Calculated properties

| formula | symmetry | method | result | measured |
|---|---|---|---|---|
| InGaO<sub>2</sub> | No. 155 | r2SCAN+rVV10 | formation energy -1.56 eV per atom | - |
| zinc-blende lithium fluoride | - | EOM-CCSD | mean energy of the F centre's absorption band by EOM-CCSD 4.72 eV; photon energy of the lowest part of the F centre's band by EOM-CCSD 4.72 eV; splitting of the F centre's band by EOM-CCSD 0.00 eV | - |
| NiTi2O5 | Cmcm | r²SCAN | shear modulus 74 GPa; Young's modulus 196 GPa | - |
| fergusonite yttrium niobate | - | HSE06 | calculated least direct gap 5.38 eV; calculated band gap with spin-orbit coupling 5.24 eV | optical gap 4.4 eV (at an unstated temperature, from Tauc plots of transmittance, on a single crystal), optical gap 4.1 eV (absorbance spectrum) |